DFT results

With DFT (PBEsol), we obtain for FePd [R-3m] a net moment of 1.60 μB per atom. Measurements on FePd (alloy, Fm-3m) find a saturation moment per atom of 1.685 μB (magnetic induction).
Calculations on δ′-dititanium nitride (-1.6% biaxial strain in the (001) plane) with DFT (PBE) yield a strain normal to the (001) plane of 0.934 %.
Calculations on HfSi$_2$O$_6$ [C222] (at 12 GPa) with DFT (PBEsol) yield a hole mass (harmonic mean over directions) of 2.124 m_e.
Calculations on YScNb$_2$O$_8$ [P2] (+0.75% biaxial strain in the (001) plane) with DFT (PBEsol) yield a mean electron mass of 2.37 electron masses.